Computed values

We ran PBEsol+U on Ni₂CdO₄ [I4₁/a] and found that its largest single-site spin moment (m_max) is 1.099 Bohr magnetons.

We ran LAK on Se replacing P (site 2 of 3) in Al₃P₂As [C222] (25% Se) and found that its calculated largest gap near EF is 1.922 eV and its calculated ε(lowest unoccupied) − ε(highest occupied) is 0.000 eV.

When a (112̄0) slab of niggliite (PtSn) (6.2 Å film) is calculated with PBEsol, the E_surf is 1.2 J m-2.

Experimentally, Cu2NiSn (alloy, Fm-3m) has a formation enthalpy of -56.39 kJ/mol (298 K, tin solution drop calorimetry). When Cu2NiSn [Cmcm] is calculated with AM05, the enthalpy of formation is -0.1 eV atom⁻¹.